Calculated properties

* intermetallic MgSc2Ga (Fm-3m): r²SCAN electron-phonon coupling constant λ 0.191, electrons' mean free path at 300 K 7.155 nm
* In4GaAs5 (Imm2), -3% uniaxial strain along [100], other dimensions held: PET-OMAD-S (machine-learned potential) (remark: without LO-TO splitting) top optical phonon 249 cm-1; vs experiment: unstrained In0.8Ga0.2As (alloy, F-43m): highest zone-centre phonon = 250 cm⁻¹ (far-infrared reflectivity)
* BaSrHf2O6 (barium strontium hafnium oxide) (R3), at 2.5 GPa: r²SCAN lattice constant a 5.659 Å, lattice constant c 16.34 Å, density 7.452 g/cm³, mean distance to the nearest neighbour 2.141 Å, shortest distance from O to its first shell of neighbours 2.040 Å, longest distance from O to its first shell of neighbours 2.147 Å
* Al3Zn5P4 (aluminum zinc phosphide) (Cm): PET-MAD-S 1.6 (machine-learned potential) (remark: doubtful: it relaxed to a cell whose proportions differ from the given one's by over 8%) energy of formation 0.1 eV/atom